{"formula": "monoclinic BaSbAs", "sg": "P21/m, #11", "xc": "Meep, on r²SCAN", "wire-grid extinction ratio at 365 nm [dB]": 21.8, "wire-grid transmittance at 365 nm [%]": 66}
{"formula": "orthorhombic ordered W0.5Mo0.5", "sg": "Cmmm, #65", "xc": "r2SCAN", "shear modulus [GPa]": 144, "Young's modulus [GPa]": 372}
{"formula": "MgNi3O7", "sg": "R-3", "xc": "r2SCAN", "magnetic moment [μB per atom]": 0.00}
{"formula": "trigonal CaTa2O6", "sg": "P-31m, #162", "xc": "r²SCANh", "calculated band gap [eV]": 5.66, "measured": "CaTa2O6 (phase not stated): band gap 4.0 eV"}
{"formula": "CaYZn4", "sg": "Immm", "xc": "r2SCAN", "volume [Å³ per atom]": 20.5}
{"formula": "triclinic Sb8O8BrCl3F4", "sg": "P1, #1", "xc": "r²SCAN+rVV10", "magnetic moment [μB per atom]": 0.00}
{"formula": "trigonal BeGaNS", "sg": "P3m1, #156", "xc": "r2SCAN", "electronic permittivity by r2SCAN": 5.55}
{"formula": "tetragonal Sr4As2O", "sg": "I4/mmm, #139", "xc": "r²SCANh", "calculated band gap [eV]": 2.02}
{"formula": "tetragonal MgGe4Te5", "sg": "I4, #79", "xc": "r²SCAN+rVV10", "volume [Å³ per atom]": 26.6}
{"formula": "monoclinic Ga19P7Se13", "sg": "Cm, #8", "xc": "r²SCAN+rVV10", "calculated band gap [eV]": 0.95}
{"formula": "tetragonal TcGa2Sn", "sg": "P-421m, #113", "xc": "r²SCAN+rVV10", "formation energy [eV per atom]": -0.21}
{"formula": "rhombohedral SiTe", "sg": "R3m, #160", "xc": "r²SCAN+rVV10", "density [g/cm³]": 5.22, "energy above competing phases [meV/atom]": 316, "cohesive energy [eV/atom]": 3.43, "states at Fermi level [per eV per atom]": 0.03}
{"formula": "trigonal Ca2Mg(CO3)3(10-10) surface", "sg": "P31c, #159", "xc": "r2SCAN", "ionization energy [eV]": 5.87}
{"formula": "rhombohedral As2Se3", "sg": "R-3m, #166", "xc": "r²SCAN+rVV10", "density [g/cm³]": 5.56, "energy above competing phases [meV/atom]": 36, "cohesive energy [eV/atom]": 2.95, "measured": "As2Se3 (amorphous, glass): density 4.69 g/cm³; As2Se3 (phase not stated): cohesive energy 2.93 eV per atom (heats of formation)"}
{"formula": "tetragonal ordered In0.2Al0.8P", "sg": "I-4, #82", "xc": "r²SCAN+rVV10, Reuss's bound at 300 K", "Reuss bulk modulus at 300 K by r2SCAN with dispersion forces [GPa]": 85.8}
{"formula": "cubic Cu5Sn", "sg": "F-43m, #216", "xc": "r²SCAN, at 300 K with vibrations", "volume at 300 K with vibrations by r2SCAN [Å³ per atom]": 13.67}
{"formula": "rhombohedral GaAlSe3", "sg": "R3m, #160", "xc": "r²SCAN+rVV10", "shear modulus [GPa]": 24, "Young's modulus [GPa]": 60}
{"formula": "2H-SiC", "sg": "P63mc", "case": "temperature: 300", "xc": "r²SCAN+rVV10", "lattice thermal conductivity along c at 300 K by the Boltzmann equation in r2SCAN [W/(m K)]": 442.88, "measured": "SiC (4H, P63mc): thermal conductivity 345 W/(m K) (single crystal, along c, 300 K, semi-insulating)"}
{"formula": "cubic ZnO", "sg": "F-43m, #216", "xc": "r2SCAN", "volume [Å³ per atom]": 11.8, "measured": "ZnO (P63mc): volume 11.90 Å³/atom (298 K, diffraction)"}
{"formula": "T′-phase La2CuO4", "xc": "Boltzmann equation in r²SCAN+U", "share of the lattice thermal conductivity that is tunnelling between modes at 300 K by the Boltzmann equation in r2SCAN+U [%]": 4.00, "mean width of the phonons, as a share of their frequency, at 300 K by the Boltzmann equation in r2SCAN+U [%]": 2.50}
{"formula": "cubic Cu3Ga", "sg": "Pm-3m, #221", "xc": "r2SCAN", "density [g/cm³]": 8.91, "energy above competing phases [meV/atom]": 10, "cohesive energy [eV/atom]": 3.73, "states at Fermi level [per eV per atom]": 0.28}
{"formula": "monoclinic HfAs2O7", "sg": "P21/c, #14", "xc": "a calculation of effective masses (r²SCAN on HSE06's structure, without spin-orbit coupling)", "density-of-states mass of the electrons [mₑ]": 0.57, "density-of-states mass of the holes [mₑ]": 7.22, "mean hole mass [mₑ]": 10.01, "electrons' least distance to the next band, among the states near their edge [eV]": 0.25, "electron mass in the lightest direction [mₑ]": 0.54, "electron mass in the heaviest direction [mₑ]": 0.62}
{"formula": "triclinic SrLa5BiS7", "sg": "P1, #1", "xc": "r2SCAN", "magnetic moment [μB per atom]": 0.00}
{"formula": "WRe8C", "sg": "Pmn21", "case": "wavelength: 633, thickness: 10", "xc": "r²SCAN, for the best-conducting or the mean polarisation", "remark": "above a zero of ε1 at 1.54 eV that is too damped to count", "energy of the lowest plasmon for the best-conducting or the mean polarisation [eV]": 14.82}